{"compound": "KNb2O5", "space_group": "Pnma", "method": "DFT-r2SCAN", "average volume per atom [Å³/atom]": 15}
{"compound": "AcTeBr", "space_group": "Pnma", "method": "DFT-r2SCAN", "average volume per atom [Å³/atom]": 40}
{"compound": "TiSe3", "space_group": "P21/m", "method": "r2SCAN+rVV10", "average volume per atom [Å³/atom]": 22}
{"compound": "AlBe3AsTe3", "space_group": "P3m1", "method": "r2SCAN+rVV10", "average volume per atom [Å³/atom]": 23}
{"compound": "HgPdYTe", "space_group": "Cmcm", "system": "NSP calculation", "method": "DFT-r2SCAN", "average volume per atom [Å³/atom]": 23}
{"compound": "Ga2Mg3BaGe2O10Cl2", "space_group": "C2", "method": "DFT-HSE06", "average volume per atom [Å³/atom]": 14}
{"compound": "Ti2AuAg3Tl4Te8", "space_group": "P222", "method": "r2SCAN+rVV10", "average volume per atom [Å³/atom]": 31}
{"compound": "Ni4SiTe7", "space_group": "P3m1", "method": "DFT-r2SCAN", "average volume per atom [Å³/atom]": 23}
{"compound": "La14Na2Ge7Te8", "space_group": "R-3m", "method": "DFT-r2SCAN", "average volume per atom [Å³/atom]": 33}
{"compound": "V2Mg21O24", "space_group": "P2/m", "method": "r2SCAN+U", "average volume per atom [Å³/atom]": 9}
{"compound": "MoMgO4", "space_group": "P-1", "lab value": "MoMgO4 (C2/m): volume = 13.23 Å³/atom (293 K, diffraction)", "method": "DFT-r2SCAN", "average volume per atom [Å³/atom]": 18}
{"compound": "Nb7S12F", "space_group": "Cm", "method": "r2SCAN+rVV10", "average volume per atom [Å³/atom]": 21}
{"compound": "W10FeAl", "space_group": "P3m1", "method": "DFT-r2SCAN", "average volume per atom [Å³/atom]": 16}
{"compound": "Cd2TeSe", "space_group": "I-42d", "method": "r2SCAN+rVV10", "average volume per atom [Å³/atom]": 31}
{"compound": "PtMg9Si10P20", "space_group": "I-4", "method": "DFT-r2SCAN", "average volume per atom [Å³/atom]": 21}
{"compound": "Pd4GeP", "space_group": "Pnma", "method": "DFT-r2SCAN", "average volume per atom [Å³/atom]": 15}
{"compound": "Ga16Zn5Ge3As24", "space_group": "P2", "method": "DFT-r2SCAN", "average volume per atom [Å³/atom]": 23}
{"compound": "CuGeO3", "space_group": "Pmma", "lab value": "volume = 11.98 Å³/atom (diffraction)", "method": "DFT-HSE06", "average volume per atom [Å³/atom]": 13}
{"compound": "Bi2Na3O6", "space_group": "P2/c", "method": "DFT-r2SCAN", "average volume per atom [Å³/atom]": 15}
{"compound": "In3Te4Se", "space_group": "R-3m", "method": "r2SCAN+rVV10", "average volume per atom [Å³/atom]": 29}
{"compound": "Zn6Pd48As", "space_group": "Pmm2", "method": "DFT-r2SCAN", "average volume per atom [Å³/atom]": 15}
{"compound": "GaCl3", "space_group": "Cmce", "lab value": "GaCl3 (C2/m): volume = 29.31 Å³/atom (diffraction)", "method": "optB86b-vdW", "average volume per atom [Å³/atom]": 27}
{"compound": "Ni13MnO14", "space_group": "P-1", "method": "r2SCAN+U", "average volume per atom [Å³/atom]": 9}
{"compound": "Ga4Co5Ge", "space_group": "P212121", "method": "DFT-r2SCAN", "average volume per atom [Å³/atom]": 12}